Calculated properties

Formula & Symmetry & System & Method & Remark & Result & measured \\
\hline
Ga$_{3}$AlN$_{2}$As$_{2}$ & P3m1 & constrained to the In$_{3}$AlN$_{2}$As$_{2}$ lattice & DFT-HSE06 & - & theoretical energy gap 0.0 eV & - \\
BaAlCuS3 & Cmcm & - & DFT (LDA) & - & E$_{form}$ -1.4 eV/atom & - \\
Zn$_{5}$Se$_{4}$Te & P3m1 & - & DFT-PBEsol & - & theoretical energy gap 0.4 eV & - \\
Ge$_{3}$SiC$_{6}$ & R3m & - & r2SCAN+rVV10 & - & a-axis length 2.857 Å; unit cell dimension c 45.85 Å; mass per unit volume 4.888 g/cm³; mean nearest-neighbour (NN) spacing 1.759 Å & - \\
W2Se3Te & P3m1 & - & r2SCAN+rVV10 & - & mean atomic volume 22 A^3/atom & - \\
Ag$_{2}$CoGeSe$_{4}$ & Pmn2$_{1}$ & up-up-down-down antiferromagnetic order & DFT-r2SCAN & - & highest spin moment of any atom 2.333 Bohr magnetons; ΔE with respect to the parallel-spin start -6.476 meV per Co atom & - \\
rubidium chromium tin selenide (RbCrSnSe$_{4}$) & P1 & - & DFT-r2SCAN & - & a-axis length 3.849 Å; unit-cell edge length b 6.534 Å; unit cell dimension c 8.548 Å; mass per unit volume 4.588 g/cm³; mean nearest-neighbour (NN) spacing 2.713 Å & - \\
Ti$_{5}$WMn$_{4}$ intermetallic & P4/mmm & P = 4 GPa & DFT-PBEsol & - & mean atomic volume 13 A^3/atom & - \\
YPtSiGe & Amm2 & - & MACE-MPA-0 (machine-learned potential) & - & E$_{form}$ -0.9 eV/atom & - \\
Sb$_{2}$Se$_{2}$Te & R$\bar{3}$m & P = 0.5 GPa & HSE06+D3 & - & theoretical lowest direct bandgap 0.781 eV & - \\
W$_{7}$O$_{6}$F$_{30}$ & R$\bar{3}$ & - & r2SCAN+rVV10 & doubtful & theoretical energy gap 3.6 eV & - \\
Hf$_{2}$Pt$_{2}$S$_{3}$Se$_{5}$ & P3m1 & uniaxial strain ∥ [1$\bar{1}$00]: +2% & rev-vdW-DF2 & - & strain energy per atom 3.276 meV atom⁻¹; uniaxial stress (tension positive) 2.403 GPa & - \\
TaSbRh6 & P4/mmm & - & optB88-vdW & - & density of states N(E) averaged over approximately E$_{F}$ ± 0.2 eV 0.616 states/eV per atom & - \\
C$_{4}$Cl$_{3}$CoO$_{4}$Si & R3 & uniaxial strain ∥ [11$\bar{2}$0]: +1.5% & vdW-DF-cx & doubtful & electron effective mass 8.00 m_0 & - \\
h-zirconium ruthenium phosphide & - & - & PET-OMat-S (machine-learned potential) & - & E$_{form}$ -1.1 eV/atom & - \\
Mn$_{3}$ZnSeTe$_{3}$ & P3m1 & constrained to the Cd$_{3}$ZnSeTe$_{3}$ lattice & DFT-r2SCAN & - & onset energy of strong light absorption (abs. coeff. 10/μm) 2.821 eV; reflectivity R(λ = 589 nm) 23.88 %; optical constant n at 589 nm 2.905; optical extinction coefficient at a wavelength of 589 nm 0.127; optical constant n at 193 nm 1.693; optical extinction coefficient at a wavelength of 193 nm 1.776 & - \\
molybdenum gold telluride (MoAu$_{3}$Te$_{4}$) & P$\bar{4}$3m & - & mBEEF & - & density of states N(E) averaged over approximately E$_{F}$ ± 0.2 eV 0.315 states/eV per atom; near-E$_{F}$ spin polarization 100 %; highest spin moment of any atom 1.019 Bohr magnetons & - \\
Mn$_{2}$Ni$_{3}$ intermetallic & R$\bar{3}$m & -3.6% equibiaxial strain in (10$\bar{1}$0) & DFT-PBEsol & doubtful & density of states N(E) averaged over approximately E$_{F}$ ± 0.2 eV 1.591 states/eV per atom; highest spin moment of any atom 0.407 Bohr magnetons & - \\
Ta6AlGaP & P-6 & - & DFT-r2SCAN & - & mass per unit volume 13.48 g/cm³; mean nearest-neighbour (NN) spacing 2.612 Å; a-axis length 7.216 Å; unit cell dimension c 3.314 Å; mean first-shell distance at the Ta site 2.896 Å & - \\
DyKO₂ & R-3m & - & DFT-HSE06 & - & highest spin moment of any atom 4.878 Bohr magnetons & - \\
ZrTa2Fe3 & P4/mmm & no spin & WC & - & density of states N(E) averaged over approximately E$_{F}$ ± 0.4 eV 1.008 states/eV per atom & - \\
scandium platinum silicide (Sc$_{5}$Pt$_{4}$Si) & P4/mmm & - & DFT-HSE06 & doubtful & density of states N(E) averaged over approximately E$_{F}$ ± 0.2 eV 0.335 states/eV per atom & - \\
rubidium cesium niobium oxide (Rb$_{2}$CsNbO$_{4}$) & I$\bar{4}$2m & - & DFT-HSE06 & - & theoretical lowest direct bandgap 4.861 eV & - \\
Zr2NbGe2 & P4/mbm & - & DFT-r2SCAN & - & density of states N(E) averaged over approximately E$_{F}$ ± 0.2 eV 0.444 states/eV per atom & - \\
C$_{16}$H$_{22}$S$_{8}$ & P$\bar{1}$ & - & PBEsol+D3(BJ) & doubtful & hole effective mass m$_{h}$* harmonically averaged over directions 5.980 m_0 & - \\
Cu2ZnSiS3Te & Cc & - & PET-OMat-S (machine-learned potential) & - & polycrystalline shear wave velocity 2.463 km/s; elastic Debye temperature θ$_{D}$ 300.1 K & - \\
C$_{18}$H$_{10}$Cl$_{2}$ & P$\bar{1}$ & P = 2 GPa & CHGNet 0.3.0+D3(BJ) (machine-learned potential) & doubtful: it relaxed to a cell whose proportions differ from the given one's by over 8% & mean atomic volume 9 A^3/atom & C18H10Cl2 (P-1) at ambient pressure: volume = 10.80 Å³/atom (293 K, diffraction) \\
W2CrSe4Te2 & P3m1 & +1.5% biaxial strain in the (0001) plane, other dimensions held & GW (G0W0@PBE) & - & theoretical energy gap 0.6 eV & - \\
MnFe$_{3}$PtNi intermetallic & Pmm2 & P = 7.5 GPa & rev-vdW-DF2 & doubtful & magnetic moment 0.9 μB per atom & - \\
AuAlGeSe$_{4}$ & I$\bar{4}$ & - & MS2 & - & E$_{form}$ -0.4 eV/atom & - \\
MnNi$_{3}$Pt intermetallic & I4mm & constrained to the MnNi$_{3}$Co lattice & HSEsol & - & density of states N(E) averaged over approximately E$_{F}$ ± 0.2 eV 0.227 states/eV per atom; near-E$_{F}$ spin polarization -12.35 %; highest spin moment of any atom 3.780 Bohr magnetons & - \\
wolframite InTaO4 & P2/c & -0.5% biaxial strain in the (001) plane & DFT-HSE06 & - & a-axis length 4.816 Å; unit-cell edge length b 5.775 Å; unit cell dimension c 5.191 Å; mass per unit volume 8.280 g/cm³; mean nearest-neighbour (NN) spacing 1.960 Å; minimum first-shell distance around O 1.888 Å & InTaO4 (wolframite, P2/c): a = 4.826, b = 5.775, c = 5.155 Å (powder XRD, on the paper's own axes) \\